DFT results

According to PBEsol, a neutral P monovacancy in Y2PCl3 (No. 123) (24-site supercell) has a mean outward relaxation of the nearest neighbours around the defect of 0.181 Å and a largest atomic shift in the host crystal of 0.181 Å.

According to HSE06+D3(BJ)-ATM, Bi substituting for Ca in CsCaCl3 (Cmmm) (under -1.5% of biaxial strain in the (110) plane (on the ordered crystal's own axes), 1 in 6) has a calculated largest E_g near the Fermi energy of 3.058 eV, a calculated energy gap between occupied and unoccupied states of 1.791 eV, a net spin magnetization integrated over the cell of 1 μB and a maximum spin magnetic moment on a single atom of 0.296 μB.

According to PET-MAD-S 1.6 (machine-learned potential), the (10-10) surface of La3ScIn2 (P-3m1) (9.6 Å film) has a surface energy σ of 0.95 J m⁻².

At the PET-MAD-S 1.6 (machine-learned potential) level, W2MoGeSi5 (No. 42) (remark: without LO-TO splitting) shows an ω_max(Γ) of 425 cm⁻¹.

According to PBEsol, substitutional Au on the Ni site (next to 4 Fe, 6 Ni and 2 Pt) in Fe2Pt3Ni3 (No. 99) (doped with 16.7% gold) has a lattice constant a of 3.777 Å, a c-axis length of 7.299 Å, a ⟨d_NN⟩ (dopant site, 12-fold coordination) of 2.648 Å and a relative change in mean atomic volume of 3.542 %.

At the PBEsol level, Ta5Sb3As (No. 8) shows a cell volume per atom of 19.8 Å3/atom.

According to r2SCAN, TiH (titanium monohydride) (No. 225) has an electronic DOS in a window of about ±0.4 eV centered on the Fermi energy of 0.745 states/eV per atom.

At the HSE06@PBE level, substitutional Ga on the C site in LiC (No. 71) (1/16 substitution) (remark: doubtful) shows a calculated largest E_g near the Fermi energy of 1.726 eV.

According to WC, EuPb3Te4 (No. 221) has a calculated energy gap between occupied and unoccupied states of 0.000 eV.

According to PBEsol, VGe2 (P6222) has an electronic DOS in a window of about ±0.2 eV centered on the Fermi energy of 0.641 states/eV per atom.

At the LAK level, the (11-20) facet of InAl4P3As2 (No. 160) (8.0 Å thick layer) (remark: doubtful: it includes the strain energy of another functional's geometry) shows a surface energy σ of 0.87 J m⁻².

According to PET-OMat-S+D3(BJ) (machine-learned potential), LiTaO3 (lithium tantalate) (No. 63) has a cell volume per atom of 13.9 Å3/atom. Experimentally, LiTaO3 (R3c) has a volume of 10.57 Å³/atom (293 K, diffraction).

According to PET-OMAD-S (machine-learned potential), a neutral S monovacancy in a sheet of Pt2STe (36-atom cell, μ_i = μ_i(pure element)) has a formation energy E_f of 2.03 eV.

According to PET-OMat-S (machine-learned potential), a neutral Sn monovacancy in SnGe3 (No. 156) (36-site supercell, μ_Ge at the Ge-rich limit) has a formation energy E_f of 2.27 eV.

At the PBEsol level, the (11-20) surface of MnAsO3 (R3m) (8.2 Å film) shows a work function Φ of 5.26 eV.

At the PBEsol level, a neutral N interstitial in Ge3Si3N8 (No. 146) (28-atom cell, μ_i = μ_i(pure element)) shows a formation energy E_f of 3.47 eV.

According to PBE, GeSi2O6 (C2/c) has a cell volume per atom of 11.3 Å3/atom.

At the MS2 level, a nanosheet of TaS2 (tantalum disulfide) (No. 166) (layer number N = 1) shows a work function Φ of 5.16 eV. As measured, TaS2 (P63/mmc) has a work function of 5.6 eV.

At the revTPSS level, the (1 1 1) facet of vacancy-ordered double perovskite cesium hexachlorostannate (6.2 Å thick layer) shows an ionization potential (IP) of 6.88 eV.

At the LDA level, substitutional Mg on the Ti site in B27 titanium monosilicide (doped with 6.25% magnesium) shows a lattice constant a of 6.465 Å, a unit-cell parameter b of 3.593 Å, a c-axis length of 4.947 Å, a ⟨d_NN⟩ (dopant site, 7-fold coordination) of 2.649 Å and a relative change in mean atomic volume of 1.094 %.

According to PBE+D3(BJ), a nanosheet of TiSnSe4 (No. 12) (layer number N = 1) has an electronic DOS in a window of about ±0.2 eV centered on the Fermi energy of 0.214 states/eV per atom.

At the PBEsol level, a (11-20)-oriented film of NbB2 (niobium diboride) (≈9 Å thick, Nb → Hf substitution at the outermost Nb sites) shows an electronic DOS in a window of about ±0.2 eV centered on the Fermi energy of 0.141 states/eV per atom.

According to PBE, the (1 1 0) facet of Mo (molybdenum) (13.4 Å thick layer) has an electronic DOS in a window of about ±0.2 eV centered on the Fermi energy of 0.826 states/eV per atom.

According to optB86b-vdW, the (0 1 0) facet of CuIn2 (No. 12) (8.6 Å thick layer) has a calculated energy gap of 0.00 eV.

According to SevenNet-l3i5 (machine-learned potential), MgZnGe2O6 (No. 146) has a polycrystalline shear modulus in the Voigt-Reuss-Hill approximation of 70.52 GPa, a Young's modulus (Voigt–Reuss–Hill average) of 184.6 GPa, a single-crystal elastic constant C11 of 316.3 GPa, a single-crystal elastic constant C12 of 133.5 GPa, a single-crystal elastic constant C13 of 78.55 GPa and a single-crystal elastic constant C33 of 254.6 GPa.

At the PBEsol level, the (1 1 0) facet of Ga3P2As (No. 36) (3.8 Å thick layer) shows a surface energy σ of 0.61 J m⁻².

At the r²SCAN+D3(BJ) level, a (11-20)-oriented film of Ag (silver) (~7 Å thick) shows a work function Φ of 4.20 eV.

According to PBE, KRbAl2Ge2O8 (P3) has a formation energy per atom of -2.27 eV per atom.

At the HSE06+D3(BJ)-ATM level, Ta4As3P (No. 5) (remark: doubtful: it includes the strain energy of another functional's geometry) shows a ΔE_mix vs. I41md TaAs and I41md TaP of 11.77 meV per atom.

At the PET-OMat-S (machine-learned potential) level, AlN (F-43m) shows a cell volume per atom of 10.7 Å3/atom. In the lab, AlN (P63mc) shows a volume of 10.43 Å³/atom (diffraction).

According to PET-OMat-S (machine-learned potential), substitutional Cu on the Zn site (site 1 of 2) in CdZn2Te3 (No. 156) (1/8 substitution) has a substitution energy E_sub of 0.92 eV.

At the r2SCAN level, ZrCl (zirconium monochloride) (No. 166) shows an average Fermi velocity of 2.353 10⁵ m/s.